First-principles data

[DFT-LDA] CuAu-I-type GaAs0.5Sb0.5 (remark: doubtful): elastic constant C44 = 45.16 GPa, Poisson's ratio (Hill average) = 0.261, Vickers hardness (empirical estimate) = 5.412 GPa, longitudinal speed of sound in a polycrystal = 4.450 km/s, transverse speed of sound in a polycrystal = 2.532 km/s, elastic Debye temperature = 286.7 K
[DFT (PBEsol)] Al1 Co2 Pt1 (No. 47), -1.6% biaxial strain in the (100) plane: computed band gap = 0.00 eV
[MACE-MPA-0+D3(BJ) (machine-learned potential)] Ga4AlAs5 (I-4m2): elastic Debye temperature = 317.8 K
[HSE06@PBE] Al2 Ga1 In1 O6 (No. 8), +1.5% biaxial strain in the (100) plane: computed band gap = 4.45 eV
[r2SCAN meta-GGA] Al2 In1 N1 Sb2 (No. 119) (remark: doubtful: it includes the strain energy of another functional's geometry): energy of formation = -0.10 eV per atom
[revTPSS] Ba2 Bi1 O6 Ta1 (No. 148), +2% biaxial strain in the (0001) plane: computed smallest direct gap = 2.486 eV [experiment: Ba2 Bi1 O6 Ta1 (R-3): band gap 3.2 eV (film, 40 nm, optical absorption)]
[DFT (PBEsol)] 14H-SiC (P3m1), -3.6% biaxial strain in the (0001) plane, other dimensions held: computed smallest direct gap = 2.703 eV [experiment: unstrained SiC (3C, F-43m): smallest direct gap 5.8 eV (X5v-X1c critical point transition, assigned with band calculation, reflectivity)]
[DFT (PBE)] antiperovskite Ca3SnO (No. 221) (remark: without LO-TO splitting): top optical phonon = 281 cm⁻¹
[DFT (PBE)] Hg1 Mn1 Ni2 (No. 225): lowest optical phonon at the zone centre (negative if imaginary) = 155.7 cm⁻¹
[SevenNet-0 (machine-learned potential)] Co3 Ge1 Pt1 Si1 (No. 6) (remark: without LO-TO splitting): top optical phonon = 370 cm⁻¹
[RPBE] Cu2 Sc1 (No. 139), at 10 GPa (remark: without LO-TO splitting): top optical phonon = 278 cm⁻¹
[RPBE] In1 O3 Sc1 (No. 161), -0.5% biaxial strain in the (10-10) plane: volume = 12.9 Å³ per atom
[DFT-LDA] 2H-Ag: bulk modulus = 135 GPa [experiment: Ag (Fm-3m): bulk modulus 101.2 GPa (single crystal, from literature single-crystal elastic constants)]
[r2SCAN meta-GGA] MgTa2O6 (Cmmm) (remark: doubtful: it includes the strain energy of another functional's geometry): energy relative to the P42/mnm order = 52.77 meV/atom
[DFT (PBE)] B3 Ir5 Ni2 Rh5 (No. 51): volume = 12.3 Å³ per atom
[DFT (PBE)] Co3Ni2Si10 (C2/m), +1.5% uniaxial strain along [010]: density of states within about 0.4 eV of the Fermi level = 0.227 states/eV per atom, energy relative to the unstrained cell = 1.790 meV/atom, uniaxial stress, positive in tension = 3.030 GPa
[optB88-vdW] AuTlAsCl (P3m1), at 1 GPa (remark: doubtful): mean Fermi velocity = 3.274 10⁵ m/s
[PBE+D3(BJ)] WC-type MoN (No. 187): density = 9.166 g/cm³, mean distance to the nearest neighbour = 2.171 Å, lattice constant a = 2.848 Å, lattice constant c = 2.836 Å, shortest distance from Mo to another atom = 2.171 Å [experiment: a = 2.87, c = 2.81 Å (Bh); MoN (hexagonal): density 9.18 g/cm³ (theoretical (full) density)]
[PBEsol+D3(BJ)-ATM+SOC] BiTaSe4 (Cmmm): density of states within about 0.2 eV of the Fermi level = 0.246 states/eV per atom
[DFT (PBEsol)] HfZrN2 (P-6m2), -1.2% biaxial strain in the (0001) plane: volume = 11.4 Å³ per atom
[GW (G0W0@LDA)] Al3 As1 P2 (No. 156): computed band gap = 1.86 eV
[r2SCAN meta-GGA] As1 Nb4 P5 Ta2 (No. 8), +2% uniaxial strain along [010], other dimensions held: mean distance to the nearest neighbour = 2.555 Å, shortest distance from Ta to its first shell of neighbours = 2.546 Å, longest distance from Ta to its first shell of neighbours = 2.624 Å
[mBJ] wurtzite InP: hole mass (harmonic mean over directions) = 0.300 m_e [experiment: InP (P63mc): hole mass 0.25 m_e (nanostructure, in the basal plane, magneto-photoluminescence up to 29 T)]
[DFT (PBE)] ordered Ta0.5Nb0.5Ru (No. 123), -2.4% biaxial strain in the (001) plane (remark: doubtful): energy relative to the unstrained cell = 16.80 meV/atom
[HSE06@PBE] alpha-CdIn2Se4, -0.5% biaxial strain in the (001) plane: computed band gap = 1.69 eV [experiment: unstrained CdIn2Se4 (P-42m): band gap 1.55 eV (photocurrent spectral response in a photoelectrochemical cell)]
[DFT-LDA] Al3 In4 N8 Sc1 (No. 8): mean electron mass = 0.17 electron masses
[DFT (PBE)] LiTaS3 (R3c): density = 4.878 g/cm³, mean distance to the nearest neighbour = 2.383 Å, lattice constant a = 6.308 Å, lattice constant c = 16.84 Å, mean distance from the Ta site to its 3 nearest neighbours = 2.345 Å
[SevenNet-0 (machine-learned potential)] In1 N1: volume = 16.1 Å³ per atom [experiment: volume 15.39 Å³/atom (diffraction)]
[r²SCAN+rVV10] B1 In1 N2 (No. 187) (remark: doubtful: it includes the strain energy of another functional's geometry): energy of formation = 1.12 eV per atom
[mBJ] Ca4 O8 Pb1 Sn1 (No. 10): computed band gap = 3.16 eV
[DFT (PBEsol)] RhPd (R-3m), +1.5% biaxial strain in the (0001) plane: density of states within about 0.2 eV of the Fermi level = 1.696 states/eV per atom, mean Fermi velocity = 3.295 10⁵ m/s, energy relative to the unstrained cell = 8.328 meV/atom, mean in-plane stress, positive in tension = 6.449 GPa
[r2SCAN meta-GGA] Ge1 Mn1 O3 (No. 161), at 2.5 GPa (remark: not the ground state): largest spin moment on one atom = 4.519 μB [experiment: Ge1 Mn1 O3 (orthorhombic, Pbca) at ambient pressure: ordered moment 4.37 μB (for Mn, 1.1 K, Mn I site)]